DFT results

r2SCAN run on Ba2Ag3AlGe4 in #115 finished: atomic volume = 23 Å³/atom
r²SCAN+rVV10 run on Gd(NH3)Br3 in P-1 finished: atomic volume = 21 Å³/atom
r2SCAN run on LaCuAu3 in #63 finished: atomic volume = 21 Å³/atom
r²SCAN+rVV10 run on GaCrSe3 in #11 finished: atomic volume = 23 Å³/atom [expt.: GaCrSe3 (Pnma): volume 23.41 Å³/atom (diffraction)]
r²SCAN+U run on CsCuNiF5 in #74 finished: atomic volume = 15 Å³/atom
r²SCAN+rVV10 run on LiSrSb in #62 finished: atomic volume = 27 Å³/atom [expt.: volume 27.29 Å³/atom (diffraction)]
r²SCAN+rVV10 run on KI2 in I4/mmm finished: atomic volume = 44 Å³/atom
r2SCAN run on Ca2IrCuN in #123 finished: atomic volume = 19 Å³/atom
r2SCAN run on TlPuO(AsO4) in #15 finished: atomic volume = 17 Å³/atom
r2SCAN run on Sr6Au2In in #71 finished: atomic volume = 37 Å³/atom
r2SCAN run on Ba2Pt2Al in C2/c finished: atomic volume = 26 Å³/atom
r2SCAN run on Sr3Pd2Ag4 in #12 finished: atomic volume = 25 Å³/atom
r²SCAN+U run on SrCoTeO5 in #15 finished: atomic volume = 14 Å³/atom
r2SCAN run on CmAsO3 in #11 finished: atomic volume = 13 Å³/atom
r2SCAN run on LaGdTl6 in #123 finished: atomic volume = 28 Å³/atom
r²SCAN+U run on Ag2FeF6 in #136 finished: atomic volume = 14 Å³/atom